Task: estimate the DFT-LDA result for Ga$_{2}$Al$_{2}$P$_{3}$As [Amm2] (remark: doubtful).
Answer: mean electron mass 0.26 m_e

Q: What does GGA-PBE give for a (100) film of ZrO2 (about 9 Å thick, with Ti for the outermost Zr)?
A: The ionization energy is 6.0 eV.

Task: estimate the HSE result for a neutral Mn-site vacancy in spinel manganese thiochromite (simulation box of 28 atoms) (remark: not the ground state).
Answer: computed widest gap near the Fermi level 1.183 eV, computed gap between filled and empty levels 0.000 eV, net spin moment of the cell 37 μB and largest spin moment on one atom 4.365 μB

Task: estimate the PBE+D3(BJ) result for InGaSbAs [R3m] (remark: doubtful: it includes the strain energy of another functional's geometry).
Answer: energy of formation -0.1 eV/atom

Q: What does GGA-PBEsol give for Al$_{6}$CuNi$_{2}$Pt [P3m1] (remark: without LO-TO splitting)?
A: The top optical phonon is 380 cm-1.

Task: estimate the HSE result for the ordered Sn$_{0.5}$Ge$_{0.5}$N (0 1 0) surface [Ima2] (t$_{film}$ = 11.7 Å).
Answer: electron affinity 3.6 eV

Q: What does GGA-PBEsol give for ordered Ba$_{0.5}$Sr$_{0.5}$ [Pm$\bar{3}$m]?
A: The volume is 55 Å³/atom.

Task: estimate the GGA-PBE result for the (0 0 1) face of AlTaO$_{4}$ (aluminium tantalate) [C2/m] (t$_{film}$ = 6.2 Å).
Answer: surface energy 0.7 J/m2

Task: estimate the PET-OMAD-S (machine-learned potential) result for a neutral Ti-site vacancy in Ti$_{2}$ZrPb$_{3}$O$_{9}$ [Cmm2] (30-atom supercell, elemental reference states).
Answer: defect formation energy 11.8 eV

Q: What does HSE give for ordered ZnS$_{0.5}$Te$_{0.5}$ [P3m1]?
A: The computed band gap is 1.3 eV.
Experimentally, ZnS0.5Te0.5 (alloy) has a band gap of 2.36 eV.

Task: estimate the GGA-PBEsol result for Fe (iron) [Im$\bar{3}$m].
Answer: density of states within about 0.2 eV of the Fermi level 0.890 states/eV per atom, mean Fermi velocity 4.358 10⁵ m/s, spin polarisation near the Fermi level 44.95 % and largest spin moment on one atom 2.091 μB
In experiments on it, the ordered moment is 2.22 μB (bcc, for Fe, polarised neutron diffraction).

Q: What does PET-OMat-S (machine-learned potential) give for a neutral N-site vacancy in ZrHfCN [P3m1] (36-atom supercell, elemental reference states)?
A: The defect formation energy is 2.7 eV.

Q: What does WC give for ordered NbAs$_{0.5}$P$_{0.5}$ [Imm2]?
A: The density of states within about 0.2 eV of the Fermi level is 0.185 states/eV per atom and the mean Fermi velocity is 3.062 10⁵ m/s.

Q: What does GGA-PBEsol give for the (11-20) surface of YInTeSe [R3m] (6.3 Å film)?
A: The electron affinity is 3.3 eV.

Task: estimate the GGA-PBE result for GaAlP2 [P3m1].
Answer: lattice constant a 3.884 Å, lattice constant c 6.389 Å, density 3.157 g/cm³, mean distance to the nearest neighbour 2.381 Å and mean distance from Ga to its 4 nearest neighbours 2.387 Å

Q: What does DFT-LDA give for a Sc substitutional on Ti in SrTiO$_{3}$ (strontium titanium oxide) [P4mm] (x_Sc = 25%)?
A: The lattice constant a is 3.902 Å, the lattice constant c is 3.905 Å, the mean distance from the doped site to its 6 nearest neighbours is 2.020 Å and the change in volume per atom is 3.527 %.

Task: estimate the r²SCAN result for BiRh$_{2}$ [Fm$\bar{3}$m].
Answer: lattice constant a 6.166 Å

Task: estimate the r²SCAN result for a two-dimensional crystal of ordered GaSe$_{0.5}$S$_{0.5}$ [P3m1] (2 ML).
Answer: ionization energy 5.9 eV

Q: What does SevenNet-l3i5 (machine-learned potential) give for the (100) surface of Co3Pd [Imm2] (3.9 Å film)?
A: The surface energy is 2.1 J/m2.

Q: What does MACE-MPA-0 (machine-learned potential) give for MoTiN$_{2}$ [P$\bar{6}$m2]?
A: The shear modulus (Hill average) is 140.6 GPa, the Young's modulus (Hill average) is 371.5 GPa, the elastic constant C11 is 580.6 GPa, the elastic constant C12 is 240.0 GPa, the elastic constant C13 is 189.9 GPa and the elastic constant C33 is 723.7 GPa.

Q: What does GGA-PBEsol give for the PtKCsCl$_{3}$Br$_{3}$ (11$\bar{2}$0) surface [R3m] (t$_{film}$ = 3.7 Å)?
A: The ionization energy is 6.3 eV.

Q: What does GGA-PBEsol give for ZnS (zinc(II) sulfide) [P4$_{2}$/mnm]?
A: The volume is 20 Å³/atom.
Experiment gives ZnS (16-layer polytype, P63mc) a volume of 19.78 Å³/atom (diffraction).

Task: estimate the HSE06@PBE result for GaAlO$_{3}$ [R$\bar{3}$].
Answer: computed band gap 5.9 eV
Experiment gives GaAlO3 (alloy, R-3c) a band gap of 6.45 eV (film, XPS energy-loss onset).

Task: estimate the HSE06@PBE result for the (1 1 0) face of ZnO (zinc(II) oxide) [F$\bar{4}$3m] (t$_{film}$ = 9.7 Å).
Answer: computed smallest direct gap 2.782 eV
Measurements on bulk ZnO (zinc blende, F-43m) find a band gap of 3.27 eV.